First-principles data

We ran PBE on Ni [Fm-3m] and found that its elastic constant C12 is 155.1 GPa, its elastic constant C44 is 129.0 GPa, its largest on-site spin moment is 0.642 μ_B, its ν (Hill average) is 0.292, its polycrystalline longitudinal sound velocity is 5.999 km s⁻¹ and its polycrystalline transverse sound velocity is 3.249 km s⁻¹. Experiment gives it a C12 of 152 GPa (fcc, single crystal), a C44 of 124.2 GPa (single crystal, 298 K), an ordered moment of 0.62 μB (for Ni, neutron scattering), a Poisson's ratio of 0.31 (293 K), a longitudinal speed of sound of 5.63 km/s (293 K, isotropic solid) and a transverse speed of sound of 2960 m/s (from measured elastic properties).
We ran vdW-DF2 on β-Co and found that its elastic constant C12 is 148.0 GPa, its elastic constant C44 is 113.6 GPa, its largest on-site spin moment is 1.682 μ_B, its ν (Hill average) is 0.308, its polycrystalline longitudinal sound velocity is 5.808 km s⁻¹ and its polycrystalline transverse sound velocity is 3.059 km s⁻¹. In experiments on it, the C12 is 160 GPa (298 K), the C44 is 92 GPa (298 K) and the Poisson's ratio is 0.337 (β (fcc), 298 K). In experiments on Co (P63/mmc), the longitudinal speed of sound is 5.73 km/s (polycrystal) and the transverse speed of sound is 3.04 km/s. In experiments on Co (cubic close-packed (fcc), nanocrystalline, Fm-3m), the ordered moment is 1.8 μB (film, 21.6 nm, for Co, 300 K, SQUID magnetometry).
We ran optB86b-vdW on alpha-Fe and found that its elastic constant C12 is 156.5 GPa, its elastic constant C44 is 113.7 GPa and its largest on-site spin moment is 2.102 μ_B. Experiment gives Fe (Im-3m) a C12 of 136 GPa (bcc, single crystal, 298 K), a C44 of 112 GPa (α, single crystal, 293 K, ultrasonic) and an ordered moment of 2.22 μB (bcc, for Fe, polarised neutron diffraction).